- ordered PbSn0.5Ge0.5Cl4 [Pm, #6]: DFT-PBE formation energy -1.05 eV atom⁻¹
- ordered Al0.8In0.2P0.6Sb0.4 [Cm, #8]: DFT-PBEsol formation energy -0.28 eV atom⁻¹
- Ni2SeTe [P4mm]: PBE+D3(BJ) formation energy -0.21 eV atom⁻¹
- ordered In0.25Al0.5Ga0.25As0.5Sb0.5 [Pm, #6]: DFT-PBEsol formation energy -0.19 eV atom⁻¹
- BaCd2P2 [P-3m1, #164]: DFT-r2SCAN formation energy -0.74 eV atom⁻¹
- CdHgSSe [R3m]: PET-OMAD-S (machine-learned potential) formation energy -0.38 eV atom⁻¹
- A15 Nb3Ga: DFT-PBE formation energy -0.19 eV atom⁻¹
- BiSbBr6 [C2, #5]: SevenNet-0+D3(BJ) (machine-learned potential) formation energy -0.94 eV atom⁻¹
- LaTaO4 [P2/c, #13]: DFT-PBEsol formation energy -3.30 eV atom⁻¹
- ordered MgSn0.25Ge0.25Si0.5N2 [P1, #1]: DFT (LDA) formation energy -1.28 eV atom⁻¹
- HfZrCN [R3m, #160]: DFT-PBE (remark: doubtful: it includes the strain energy of another functional's geometry) formation energy -1.47 eV atom⁻¹
- Cd2ZnSeTe2 [P3m1, #156]: DFT-r2SCAN (remark: doubtful: it includes the strain energy of another functional's geometry) formation energy -0.61 eV atom⁻¹
- ZnHg8S3Te6 [P31m, #157]: rSCAN (remark: doubtful: it includes the strain energy of another functional's geometry) formation energy -0.21 eV atom⁻¹
- FeCoPtNi [Pm, #6]: DFT-r2SCAN (remark: doubtful: it includes the strain energy of another functional's geometry) formation energy -0.10 eV atom⁻¹
- ordered Al0.5Ga0.5Sb0.25As0.75 [Cmm2, #35]: DFT-PBE formation energy -0.33 eV atom⁻¹
- ordered CdAs1.5P0.5 [C2, #5]: PET-OMat-S+D3(BJ) (machine-learned potential) formation energy 0.00 eV atom⁻¹
- MnZnSe2 [P3m1]: DFT-PBEsol formation energy -0.40 eV atom⁻¹
- ordered Sn0.5Ge0.5ScInSe4 [C222, #21]: DFT-PBEsol formation energy -0.77 eV atom⁻¹
- 2H-TaS2 [P6_3/mmc, #194]: DFT (LDA) (remark: doubtful: it includes the strain energy of another functional's geometry) formation energy -1.21 eV atom⁻¹; vs experimental value: formation enthalpy = -354 kJ/mol (powder, Kubaschewski's thermochemical tables)
- rutile TiO2: DFT-r2SCAN (remark: doubtful: it includes the strain energy of another functional's geometry) formation energy -3.36 eV atom⁻¹; vs experimental value: formation enthalpy = -225.7 kcal/mol (rutile)
- Bi4Sb2Te9 [C2/m, #12], ultrathin sheet, 1 layer thick: PET-OMAD-S+D3(BJ) (machine-learned potential) formation energy -0.04 eV atom⁻¹
- InGaAlAs3 [Cm, #8]: PET-OMAD-S+D3(BJ) (machine-learned potential) formation energy -0.24 eV atom⁻¹
- MgCdZn2O4 [Pm]: SevenNet-l3i5 (machine-learned potential) formation energy -1.61 eV atom⁻¹
- corundum-type In2O3: DFT-r2SCAN (remark: doubtful: it includes the strain energy of another functional's geometry) formation energy -1.86 eV atom⁻¹; vs experimental value: formation enthalpy = -925.92 kJ/mol (α, 298 K)
- Hf2NbC3 [Immm, #71]: DFT-PBEsol formation energy -0.92 eV atom⁻¹
- In6P2Sb3As [Pmm2, #25]: AM05 (remark: doubtful: it includes the strain energy of another functional's geometry) formation energy -0.12 eV atom⁻¹
- CaBrCl [P2/m, #10]: MS2 (remark: doubtful: it includes the strain energy of another functional's geometry) formation energy -2.40 eV atom⁻¹
- ordered In0.5Al0.5MnGe [P4mm, #99]: DFT (LDA) (remark: doubtful: it includes the strain energy of another functional's geometry) formation energy 0.00 eV atom⁻¹
- PtAgCuZn [Pmm2]: PET-MAD-S 1.6 (machine-learned potential) formation energy -0.13 eV atom⁻¹
- ordered Hf0.5Zr0.5Sn2S4Se2 [Cm, #8]: r2SCAN+rVV10 (remark: doubtful: it includes the strain energy of another functional's geometry) formation energy -0.94 eV atom⁻¹
- Ta2O5 [Pmmn, #59]: DFT-PBEsol formation energy -2.85 eV atom⁻¹; vs experimental value: Ta2O5 (phase not stated): formation enthalpy = -486 kcal/mol (298 K)
- ordered GaAl0.5In0.5O3 [R3, #146]: DFT-r2SCAN formation energy -2.32 eV atom⁻¹